Simulation summary

Q: What does PBE+D3(BJ) give for In$_2$BiF (P4/nmm) (-1.6% biaxial strain in the (001) plane) (remark: doubtful)?
A: The c lattice constant is 12.38 Å and the strain perpendicular to the (001) plane is 0.758 %.

Task: estimate the r2SCAN result for Na2Zn2O3 (P43212) (+2% biaxial strain in the (100) plane).
Answer: c lattice constant 9.546 Å, mass per unit volume 4.120 g cm⁻³, mean nearest-neighbour (NN) spacing 2.051 Å, distance from sodium to the closest atom in its first coordination shell 2.321 Å, longest Na bond length in the first coordination shell 2.549 Å and strain perpendicular to the (100) plane -1.983 %

Q: What does PBE give for SnGe3 (P-4m2) (-1% biaxial strain in the (100) plane)?
A: The c lattice constant is 5.952 Å, the mass per unit volume is 5.266 g cm⁻³, the mean nearest-neighbour (NN) spacing is 2.552 Å, the distance from tin to the closest atom in its first coordination shell is 2.641 Å, the longest Sn bond length in the first coordination shell is 2.649 Å and the strain perpendicular to the (100) plane is 0.543 %.

Q: What does r2SCAN give for NbOsO$_4$ (Cmmm) (+1% uniaxial strain along [100]) (remark: doubtful)?
A: The c lattice constant is 2.856 Å.

Task: estimate the PBEsol result for Hf$_2$ZrTiO$_8$ (P$\bar{4}$2m) (+0.75% uniaxial strain along [100]).
Answer: c lattice constant 5.027 Å, mass per unit volume 8.123 g cm⁻³, mean nearest-neighbour (NN) spacing 1.988 Å, distance from titanium to the closest atom in its first coordination shell 1.861 Å, longest Ti bond length in the first coordination shell 1.861 Å and mean transverse normal strain -0.204 %

Task: estimate the PBE result for KLaNb$_2$O$_6$ (P4/mmm) (-1% biaxial strain in the (100) plane).
Answer: c lattice constant 7.962 Å, mass per unit volume 5.811 g cm⁻³, mean nearest-neighbour (NN) spacing 2.169 Å, distance from oxygen to the closest atom in its first coordination shell 1.981 Å, longest O bond length in the first coordination shell 2.055 Å and strain perpendicular to the (100) plane 0.612 %

Task: estimate the PBE result for YFe2B2 (I4/mmm) (-3% biaxial strain in the (100) plane).
Answer: c lattice constant 9.149 Å, mass per unit volume 6.299 g cm⁻³, mean nearest-neighbour (NN) spacing 2.151 Å, distance from iron to the closest atom in its first coordination shell 1.973 Å, longest Fe bond length in the first coordination shell 2.024 Å and strain perpendicular to the (100) plane 1.483 %
Experimentally, unstrained YFe2B2 (I4/mmm) has a = 3.546, c = 9.555 Å.

Task: estimate the PBEsol result for cadmium metal (P6/mmm) (remark: doubtful).
Answer: c lattice constant 2.989 Å

Q: What does PBEsol give for HgZn$_3$S$_4$ (P3m1) (+2% biaxial strain in the (10-10) plane)?
A: The c lattice constant is 13.08 Å, the mass per unit volume is 5.162 g cm⁻³, the mean nearest-neighbour (NN) spacing is 2.365 Å, the distance from mercury to the closest atom in its first coordination shell is 2.520 Å, the longest Hg bond length in the first coordination shell is 2.531 Å and the strain perpendicular to the (10$\bar{1}$0) plane is -1.849 %.

Task: estimate the PBEsol result for Pb$_3$Sn$_2$S$_2$Se$_3$ (R3m) (+3% biaxial strain in the (001) plane).
Answer: c lattice constant 50.02 Å, mass per unit volume 7.083 g cm⁻³, mean nearest-neighbour (NN) spacing 2.871 Å, distance from sulfur to the closest atom in its first coordination shell 2.716 Å, longest S bond length in the first coordination shell 3.167 Å and strain perpendicular to the (001) plane -3.025 %

Q: What does PBEsol give for Sc$_2$InAlN$_4$ (I$\bar{4}$m2) (+0.8% biaxial strain in the (100) plane)?
A: The c lattice constant is 8.813 Å, the mass per unit volume is 5.395 g cm⁻³, the mean nearest-neighbour (NN) spacing is 2.138 Å, the distance from indium to the closest atom in its first coordination shell is 2.230 Å, the longest In bond length in the first coordination shell is 2.261 Å and the strain perpendicular to the (100) plane is -0.625 %.

Q: What does PBE+D3(BJ) give for bromine trifluoride (Cmc2$_1$)?
A: The c lattice constant is 6.025 Å, the mass per unit volume is 3.349 g cm⁻³, the mean nearest-neighbour (NN) spacing is 1.877 Å, the distance from fluorine to the closest atom in its first coordination shell is 1.806 Å and the longest F bond length in the first coordination shell is 2.143 Å.
In the lab, it shows a = 5.315, b = 7.305, c = 6.624 Å (diffraction, on the paper's own axes).